DFT results

Formula & Symmetry & System & Method & Result & observed \\
\hline
Co2PtTe6 & P-31m & (11-20) surface, 10.0 Å film & r²SCAN & avg. NN distance r$_{NN}$ 2.506 Å; distance between the top and bottom atomic planes of the slab 8.601 Å; min. internuclear distance 2.433 Å & - \\
Ba$_{2}$CdP$_{2}$ & Ibam & - & PBEsol & harmonic average of the effective mass of holes over crystal directions 0.518 m₀ & - \\
Sc$_{2}$Co$_{6}$B & Fm$\bar{3}$m & neutral cobalt-site vacancy, 36-atom simulation cell & HSE06 & DOS within ~0.4 eV of E$_{F}$ 0.283 states/eV per atom; maximum site-projected spin moment 1.835 μ_B & - \\
BaSrMgIn (110) & F$\bar{4}$3m & 11.7-Å-thick slab & r²SCAN & specific surface energy 0.4 J/m^2 & - \\
CaEuFe$_{4}$Si$_{4}$ & Cmmm & - & HSE06 & net spin moment 1.8 μB/atom & - \\
BaIrRhB2 & I-4m2 & S substituting for B, 1 in 10 & HSE06 & energy of substitution -0.3 eV & - \\
MgCd3S3Se & Cm & (010) surface, 8.3 Å film & r²SCAN & IP 6.3 eV & - \\
BaMoSbO$_{6}$ (11$\bar{2}$0) & P312 & 5.4-Å-thick slab & r²SCAN & specific surface energy 0.6 J/m^2 & - \\
TlCuSe & P4/nmm & - & r2SCAN+rVV10 & a-axis lattice constant 4.023 Å; cell length c 8.302 Å & a = 4.087, c = 8.195 Å (X-ray diffraction) \\
YFBr$_{2}$ & P6$_{3}$/mmc & isolated sheet, 2 monolayers & HSE06+D3 & energy of cleavage 0.2 J/m^2 & - \\
MgS$_{2}$ (11$\bar{2}$0) & R$\bar{3}$m & 3.9-Å-thick slab & PBEsol & IP 5.6 eV & - \\
Ge5SiC2 & Pm & - & PBEsol & atomic volume 17 Å^3/atom & - \\